DFT results

## Pt$_4$Ca$_5$ [C2/m, No. 12], +1.5% isotropic strain within the (001) plane
r2SCAN results
strain-induced change in total energy: 2.550 meV per atom
average in-plane stress (σ$_{xx}$ + σ$_{yy}$)/2 (tensile > 0): 1.184 GPa

## tetragonal zircon bismuth vanadate, -1.6% isotropic strain within the (100) plane
r2SCAN results
theoretical energy gap: 2.75 eV

## PdNa$_2$Br$_6$ [R$\bar{3}$, No. 148]
LDA results
atomic volume: 25.0 Å³ per atom

## In$_2$K$_2$O$_2$TeS [Pmm2, No. 25]
LDA results
remark: doubtful: it includes the strain energy of another functional's geometry
formation energy: -1.13 eV/atom

## MnPtSrGe$_2$ [I$\bar{4}$m2, No. 119]
PBEsol results
ρ: 8.454 g/cm3
average nearest-neighbor distance ⟨d$_{NN}$⟩: 2.648 Å
lattice parameter a: 4.229 Å
unit-cell edge length c: 10.61 Å
average Pt-site bond length (4 nearest neighbors): 2.492 Å

## Ca4TiN4 [P-1], -3% uniaxial strain along [001]
MACE-MPA-0 (machine-learned potential) results
strain-induced change in total energy: 2.670 meV per atom
σ$_{uniaxial}$ (tensile > 0): -1.697 GPa

## RuZrSi [Ima2, No. 46]
PET-MAD-S 1.6 (machine-learned potential) results
formation energy: -1.01 eV/atom

## Rh2MnIn [P4/mmm], spins 120° spiral
WC results
net spin moment: 0.00 μ_B/atom

## C$_6$Al$_2$Cl$_{10}$N$_2$S$_4$ [P$\bar{1}$, No. 2], pressurized to 1.5 GPa
HSE06+D3 results
lattice parameter a: 6.801 Å
b: 7.067 Å
unit-cell edge length c: 11.28 Å
ρ: 2.147 g/cm3
average nearest-neighbor distance ⟨d$_{NN}$⟩: 1.753 Å
minimum first-shell coordination distance d$_{min}$ of Cl: 1.675 Å
measured: C6Al2Cl10N2S4 (P-1): a = 7.202, b = 7.229, c = 11.284 Å (293 K, X-ray diffraction, on the paper's own axes)

## Zn$_2$AgMgSe$_4$ [C2, No. 5]
LDA results
density of states within about 0.4 eV of the Fermi energy: 0.551 states/eV per atom

## Cd5SSeTe3 [Cm], +3% biaxial strain in the (001) plane
r2SCAN results
atomic volume: 32.3 Å³ per atom

## GaNiPt$_2$ [P4/mmm, No. 123]
MS-B86bl results
density of states within about 0.2 eV of the Fermi energy: 0.465 states/eV per atom
mean carrier speed at the Fermi energy: 3.474 10⁵ m/s
degree of spin polarisation around E$_F$: -40.89 %
largest local spin magnetic moment μ$_{spin}$: 0.678 μB